{"formula": "cubic perovskite KNbO3", "experimental value": "KNbO3 (P4mm): volume = 12.98 Å³/atom (diffraction)", "xc": "PET-OMat-S (machine-learned potential)", "mean atomic volume [Å³ per atom]": 13.3}
{"formula": "rock-salt NbC", "sg": "Fm-3m, #225", "case": "+1.6% biaxial strain in the (001) plane", "experimental value": "unstrained NbC (Fm-3m): volume = 11.16 Å³/atom (diffraction)", "xc": "GGA-PBE", "mean atomic volume [Å³ per atom]": 11.6}
{"formula": "Ag11CuSn4", "sg": "Amm2, #38", "case": "+0.8% biaxial strain in the (001) plane", "xc": "GGA-PBEsol", "mean atomic volume [Å³ per atom]": 18.1}
{"formula": "Na3LiCl3I", "sg": "R3m", "xc": "LDA", "mean atomic volume [Å³ per atom]": 21.8}